Computed values

| Crystal | Space group | System | Functional | Remark | Result | lab value |
|---|---|---|---|---|---|---|
| Be₂Si₂Bi₃Sb | #5 | - | DFT-HSE06 | - | calculated band gap 0.7 eV | - |
| Hf₃N₄ | #166 | - | DFT-HSE06 | - | calculated band gap 2.0 eV | Hf3N4 (I-43d): band gap 1.8 eV (at an unstated temperature, by x-ray absorption and emission) |
| ZnNb₂Hf₂ | #139 | - | DFT-HSE06 | - | volume 19 Å³ per atom | - |
| Ga₂MgGe | #123 | - | WC | - | lowest optical phonon at the zone centre (negative if imaginary) 71.03 cm⁻¹ | - |
| CaNaAsO₄ | #82 | - | DFT-PBEsol | - | bulk modulus 38 GPa | - |
| delafossite PdCoO2 | R-3m | at 10 GPa | DFT-PBEsol | - | resistivity at 300 K 3 μΩ cm | PdCoO2 (delafossite, R-3m) at ambient pressure: resistivity 2 μΩ cm (in the basal plane, 298 K) |
| RhIr₃Sr₂ | #166 | - | DFT-PBEsol | - | lowest optical phonon at the zone centre (negative if imaginary) 41.60 cm⁻¹ | - |
| ordered Sc₀.₇₅Al₀.₂₅N | #139 | - | SevenNet-l3i5 (machine-learned potential) | - | volume 11 Å³ per atom | - |
| NbZr₂C₃ | #139 | - | r2SCAN+rVV10 | - | calculated band gap 0.0 eV | - |
| Ti3Ru4Cu | Pmmm | - | vdW-DF3-opt1 | - | density of states within about 0.2 eV of the Fermi level 0.676 states/eV per atom | - |
| Co₃ScB | #221 | - | DFT-HSE06 | doubtful | volume 13 Å³ per atom | - |
| hexagonal SnNi₃ | - | -2.4% uniaxial strain along [1-100] | DFT-HSE06 | - | volume 12 Å³ per atom | unstrained SnNi3 (P63/mmc): volume 12.89 Å³/atom (diffraction) |
| CaPtSi | P4/nmm | - | DFT-r2SCAN | - | energy of formation -0.8 eV per atom | - |
| Mo₂PtReS₈ | #187 | - | MACE-MPA-0 (machine-learned potential) | doubtful: it includes the strain energy of another functional's geometry | energy of formation -0.5 eV per atom | - |
| SrCs₂F₄ | #139 | at 2 GPa | DFT-HSE06 | - | change in volume -5.441 % | - |
| Pd₃CoFe₂ | #10 | - | DFT-PBEsol | - | volume 13 Å³ per atom | - |